Calculated properties

| Crystal | Symmetry | Functional | Result | measured |
|---|---|---|---|---|
| YNa2KSi6O15 | Imma | r2SCAN | per-atom electron population of the occupied K(3p) states 6.0; band center ε_3p − E_VBM of occupied K states -11.29 eV; per-atom electron population of the occupied Y(4d) states 1.1; band center ε_4d − E_VBM of occupied Y states -2.29 eV; per-atom electron population of the occupied Si(3p) states 0.9; band center ε_3p − E_VBM of occupied Si states -4.37 eV | - |
| K5AuO2I2 | Pbam | r2SCAN+rVV10 | volume 27.1 Å^3/atom | volume = 27.84 Å³/atom (diffraction) |
| BiBa2O4 | P1 | r2SCAN | single-crystal elastic constant C11 124 GPa; single-crystal elastic constant C12 68.4 GPa; single-crystal elastic constant C13 63.9 GPa; single-crystal elastic constant C22 128 GPa; single-crystal elastic constant C23 66.0 GPa; single-crystal elastic constant C33 164 GPa | - |
| CoC8O4F4·4H2O | P-1 | r2SCAN+U+rVV10 | effective mass mn* for electrons 19° away from [11−1] 3.2 m0; effective mass mn* for electrons 16° away from [101] 11 m0; effective mass of electrons (13° from the normal to the a–c plane) 34 m0 | - |
| MnCoYBaO5 | Cm | r2SCAN+U | Ba-site Vzz 11.3 ×10²¹ V/m²; Ba quadrupolar asymmetry parameter ηQ 0.09; magnitude of the Ba quadrupole coupling constant 64.6 MHz; maximum barium nuclear quadrupole resonance (NQR) frequency 32.4 MHz; Y-site Vzz -0.61 ×10²¹ V/m²; Y quadrupolar asymmetry parameter ηQ 0.38 | - |
| Al4PtIrY2 | Amm2 | r2SCAN | volume 19.1 Å^3/atom | - |
| ZnCu14As | Amm2 | r2SCAN | 3d-projected local density of states at the Fermi level per eV per copper atom 0.090; 3d-projected local density of states at the Fermi level per eV per zinc atom 0.010; 4s-projected local density of states at the Fermi level per eV per arsenic atom 0.060; 4p-projected local density of states at the Fermi level per eV per arsenic atom 0.37 | - |
| Hf2Se3 | C2/c | r2SCAN | per-atom electron population of the occupied Hf(5d) states 3.0; per-atom electron population of the occupied Se(4p) states 4.5; Se 4p-band center vs. EF (occupied states) -4.60 eV | - |
| AuRbTe | P6_3/mmc | r2SCAN+rVV10 | average volume of rubidium atoms by Bader partitioning 27.7 Å3; average volume of gold atoms by Bader partitioning 32.1 Å3; average volume of tellurium atoms by Bader partitioning 38.6 Å3 | - |
| Ag2NiMn2S6 | C2/m | r2SCAN | single-crystal elastic constant C46 1.9 GPa | - |
| MgSc4C2Te | P-6m2 | r2SCAN | unscreened Drude ħω_p 2.58 eV; lowest of the three principal unscreened plasma energies 0.41 eV; lowest plasmon excitation energy 13.73 eV; solar energy absorption of an opaque layer 51 %; visible transmittance T_vis at a film thickness of 10 nm 38 %; width of the hyperbolic frequency range 0.30 eV | - |
| IrMnHf2 | P4/mmm | r2SCAN | lightness (L*) 78; color coordinate a* 0.00; b* 0.00; chroma in the CIE L*a*b* colour space 1 | - |